compound & symmetry & system & method & remark & net magnetic moment μ [μB/atom] & expt. \\
\hline
SrMnSn2 & I4/mmm & - & r2SCAN & not the ground state & 1.0 & - \\
monoclinic MoNbTi2O8 & C2/m & -2% equibiaxial strain in (010) & PBE & - & 0.2 & - \\
trigonal CdMn3Te4 & P-3m1 & under uniaxial strain of +2% in the [11-20] direction & PBE & not the ground state & 1.6 & - \\
orthorhombic K2MnS2 & Ibam & under uniaxial strain of -1.6% in the [100] direction & PBEsol & - & 1.0 & - \\
Ta3VSe8 & - & free-standing 2D crystal & PBEsol & doubtful & 0.0 & - \\
orthorhombic Fe3Ni5Pt8 & Amm2 & - & rev-vdW-DF2 & - & 0.9 & - \\
rhombohedral VMn2AlO6 & R3 & - & HSE06 & not the ground state & 1.0 & - \\
tetragonal La2Ni4Ge3P & P4mm & - & PBE & - & 0.0 & - \\
CaMn2P2 & P-3m1 & spins ferromagnetic & PBEsol & - & 0.7 & - \\
MoSTe & - & free-standing 2D crystal, at the lattice parameters of HfSTe & LDA & - & 0.0 & - \\
rhombohedral Li2NiMn3O8 & R-3m & -1% equibiaxial strain in (0001) & r2SCAN & not the ground state & 0.8 & unstrained LiNi0.5Mn1.5O4 (cation-ordered cubic spinel, P4332): saturation moment per atom = 0.4571 μB (powder, 2 K, VSM magnetization isotherm) \\
rhombohedral SbInNi2O6 & R3 & +3% biaxial (0001) strain at constant perpendicular cell length & HSE03 & - & 0.0 & - \\
tetragonal Fe5Pt3Ni2 & P4/mmm & - & PBEsol & - & 1.6 & - \\
orthorhombic Ir4CoCu4Al7 & Cmm2 & -2.25% equibiaxial strain in (100) & PBE & - & 0.1 & - \\
K2LiMnF6 & Fm-3m & - & PBE+U & - & 0.4 & - \\
cubic Mn2Ni2OF6 & Fd-3m & - & PBE+U & - & 0.0 & - \\